First-principles data

Crystal; Symmetry; Case; experimental value; Method; Remark; Result
NbWS4; P-6m2; -; -; rVV10; -; min. optical phonon freq. at Γ (imag. as negative) 23.36 1/cm
SnGeN2; Ima2; +1% isotropic strain within the (001) plane; -; DFT (PBE); -; "d_max from Ge to its first coordination shell 1.939 Å; (001) out-of-plane strain -0.393 %"
TaVCN; Pmm2; at 4 GPa; -; DFT (PBE); -; atomic volume 10.0 Å³ per atom
WMoO6; P2_1; -1.5% axial strain in the [010] direction; -; DFT (PBE); -; "strain-induced change in total energy 0.263 meV/atom; uniaxial tensile stress (negative in compression) 0.173 GPa"
HfZrO4; I-4m2; -; -; HSE06@PBE; -; calculated energy band gap 6.00 eV
YNiBi; F-43m; at the lattice parameters of YPtBi; -; DFT (PBEsol); doubtful: the smearing may have much effect on the result; min. optical phonon freq. at Γ (imag. as negative) 113.9 1/cm
CdZnSe2; R3m; +1% biaxial strain in the (0001) plane; -; RPBE; -; "strain-induced change in total energy 1.349 meV/atom; average in-plane stress (tensile positive) 0.794 GPa"
K2SnBr6; Fm-3m; at 2 GPa; -; DFT (PBE); doubtful; hole effective mass mh* harmonically averaged over directions 0.989 m0
Mg2Zn3O5; Imm2; -1.5% isotropic strain within the (010) plane; -; SevenNet-0 (machine-learned potential); -; "strain-induced change in total energy 3.648 meV/atom; average in-plane stress (tensile positive) -3.153 GPa"
beta-tridymite SiO2; P63/mmc; +4.5% shear strain between [1-100] and [11-20]; -; BKS (force field); -; "strain-induced change in total energy 5.474 meV/atom; shear stress component 2.308 GPa"
Co3Pt2Cu3Al8; Pmm2; -; -; DFT (PBEsol); -; formation energy -0.55 eV per atom
V2WMoTe8; Pmm2; +0.75% isotropic strain within the (010) plane; -; DFT (PBEsol); -; calculated energy band gap 0.00 eV
Li2GeO3; Cmc21; -1.6% biaxial strain in the (001) plane; unstrained Li2GeO3 (Cmc21): optical gap = 6.0 eV; PBE+D3; -; calculated Eg^dir 3.903 eV
Ge5SiN8; R-3m; -; -; r2SCAN meta-GGA; -; average electron effective mass 0.40 m0
rock-salt GeSe; -; -; "a = 5.73 Å (high-temperature cubic B1); GeSe (Pnma): density = 5.6 g/cm³"; rev-vdW-DF2; -; "cell parameter a 5.639 Å; ρ_calc 5.615 g/cc; average nearest-neighbor distance 2.820 Å; shortest distance between germanium and a neighbouring atom 2.820 Å"
In3Ga2AlP6; Cm; -; -; r2SCAN meta-GGA; -; "ρ_calc 4.202 g/cc; average nearest-neighbor distance 2.413 Å; cell parameter a 14.90 Å; b-axis length 3.998 Å; lattice parameter c 9.602 Å; β angle of the conventional unit cell 105.8 deg"
TiSe2O6; P21/c; +0.8% biaxial strain in the (001) plane; -; PBE0; -; calculated Eg^dir 4.727 eV
PdCd3; Pm-3m; -1.5% uniaxial strain along [001]; -; PET-OMAD-S (machine-learned potential); -; min. optical phonon freq. at Γ (imag. as negative) 96.53 1/cm
double perovskite Ba2ScNbO6; Fm-3m; -; -; GW (G₀W₀@PBEsol); -; calculated Eg^dir 4.280 eV
zinc-blende AlP; F-43m; -2% biaxial strain in the (110) plane; -; DFT (PBE); -; "strain-induced change in total energy 9.211 meV/atom; average in-plane stress (tensile positive) -3.530 GPa"
WSnSe4; P-6m2; +2.4% biaxial strain in the (0001) plane, other dimensions held; -; rev-vdW-DF2; -; "average nearest-neighbor distance 2.675 Å; shortest bond length from Se to its first coordination sphere 2.615 Å; d_max from Se to its first coordination shell 2.735 Å"
Pt3SSe5; R3; +3% biaxial strain in the (0001) plane, other dimensions held; -; DFT (PBE); doubtful; density of electronic states g(E) within roughly 0.2 eV on either side of the Fermi level 0.199 states/eV per atom
Ga3AlN2P2; P3m1; +1% biaxial strain in the (11-20) plane; -; DFT (PBE); -; density of electronic states g(E) within roughly 0.2 eV on either side of the Fermi level 0.090 states/eV per atom
Zr2NTe; Pmm2; -; -; DFT (PBE); -; density of electronic states g(E) within roughly 0.2 eV on either side of the Fermi level 0.582 states/eV per atom